Computed values

GGA-PBE run on HfTiO4 (space group P21/m, No. 11) finished: lattice constant a = 6.103 Å, length of lattice vector b = 3.637 Å, length of lattice vector c = 6.915 Å, mass per unit volume = 6.762 g/cm³, average nearest-neighbor distance ⟨dNN⟩ = 1.911 Å, conventional unit-cell parameter β = 111.7 deg [lab value: HfTiO4 (Pbcn): density 7.21 g/cm³]
HSE run on hexagonal perovskite RbNiCl3 finished: calculated largest spacing between adjacent energy levels near the Fermi level = 3.995 eV, calculated HOMO-LUMO energy gap ΔEHL = 3.995 eV, largest local spin magnetic moment μ_spin = 1.626 μ_B [lab value: ordered moment 1.3 μB (for Ni, neutron diffraction)]
GGA-PBEsol run on wurtzite GaAs finished: formation enthalpy = -0.30 eV/atom [lab value: GaAs (F-43m): formation enthalpy -17 kcal/mol (298 K)]
GGA-PBEsol run on MnSe2 (space group Pa-3, No. 205), (001) face, slab thickness = 8.7 Å (remark: not the ground state) finished: calculated energy gap = 0.00 eV